Simulation summary

compound; space group; case; functional; calculated smallest valence-to-conduction band gap at the same k-point [eV]; expt.
MoSSe; P3m1; under biaxial strain of +0.75% in the (0001) plane; DFT (LDA); 0.917; -
H2Cd2SiO5; Imm2; -; DFT (r2SCAN); 2.900; -
Zn8S7Se; P3m1; -0.75% biaxial strain in the (0001) plane; DFT (PBEsol); 1.635; -
CaSrNF; R3m; +1% biaxial (0001) strain at constant perpendicular cell length; DFT (r2SCAN); 2.158; -
Sn2Ge2Se3Te; Pm; +2.25% shear strain between [010] and [001]; TASK; 1.156; -
rutile-type magnesium fluoride; -; -; GLLB-SC; 12.42; band gap = 12.0 eV
galena (PbS); Fm-3m; +0.8% uniaxial strain along [001]; PW91; 0.447; unstrained PbS (rocksalt, Fm-3m): smallest direct gap = 0.41 eV (300 K)
sodium bismuth sulfide (NaBiS2); R-3m; uniaxial strain ∥ [11-20]: +1%; DFT (r2SCAN); 1.920; NaBiS2 (alloy, Fm-3m): band gap = 1.4 eV (nanostructure, optical absorption)